Mg2GaBiO6 (R3) (-3% biaxial strain in the (10-10) plane) was studied in r2SCAN meta-GGA, where its static dielectric constant equals 12.3.

AlGaTe5 (I-4) was studied in r2SCAN meta-GGA, where its static dielectric constant equals 20.3.

PoAlGaO4 (I-4m2) was studied in r2SCAN meta-GGA, where its static dielectric constant equals 8.5.

ordered MgHf0.5Ti0.5O3 (R3) (+1.5% uniaxial strain along [0001]) was studied in r2SCAN meta-GGA, where its static dielectric constant equals 20.7.

SrSc2HfO6 (R3) was studied in DFT (PBEsol), where its static dielectric constant equals 18.1.

Within DFT (PBEsol), YGa2AlN4 (I-4) (on the lattice of ScGa2AlN4) is found to have a static dielectric constant of 10.9.

KInMoWO8 (P3m1) was studied in DFT (PBEsol), where its static dielectric constant equals 7.1.

MgCdZn3S5 (R3m) was studied in DFT (PBEsol), where its static dielectric constant equals 8.8.

rock-salt strontium oxide (-1.6% uniaxial strain along [111]) was studied in r2SCAN meta-GGA, where its static dielectric constant equals 16.6. As measured, unstrained SrO (Fm-3m) has a static permittivity of 13.3 (273 K, dielectric measurement at 2 MHz).

Within r2SCAN meta-GGA, GaSi3C3N (Pm) is found to have a static dielectric constant of 10.2.

Within r2SCAN meta-GGA, Sr6PbO8 (Fm-3m) is found to have a static dielectric constant of 12.7.

Within DFT (PBEsol), Ba2Bi2O2TeS2 (C2/m) is found to have a static dielectric constant of 48.0.

MgZrN2 (R-3m) (at 10 GPa) was studied in DFT (PBEsol), where its static dielectric constant equals 39.8.

MgTlBiCl6 (P312) (+2.4% biaxial strain in the (11-20) plane) was studied in DFT (PBEsol), where its static dielectric constant equals 11.7.

KAgF2 (P63/mmc) was studied in DFT (PBEsol), where its static dielectric constant equals 9.3.

ScGaAlN3 (Imm2) was studied in DFT (PBEsol), where its static dielectric constant equals 50.8.

LiTa2NbO8 (C2) was studied in r2SCAN meta-GGA, where its static dielectric constant equals 27.8.

ordered Cs0.2K0.8H (C2/m) was studied in r2SCAN meta-GGA, where its static dielectric constant equals 8.5.

Ca4GeS5 (I4) was studied in r2SCAN meta-GGA, where its static dielectric constant equals 41.2.

KLiPdCl6 (P312) (-1.6% biaxial strain in the (11-20) plane) was studied in DFT (PBEsol), where its static dielectric constant equals 6.4.

Within r2SCAN meta-GGA, ordered Mg0.5Cd0.5Te (Pmn21) is found to have a static dielectric constant of 8.7.

NaLa2TaS4O2 (P1) was studied in DFT (PBEsol), where its static dielectric constant equals 27.3.

Within DFT (PBEsol), ordered Cd0.2Zn0.8Se0.2Te0.8 (Imm2) (remark: doubtful) is found to have a static dielectric constant of 11.5.

Within DFT (PBEsol), ScLiTe2 (R3m) (remark: doubtful) is found to have a static dielectric constant of 18.1.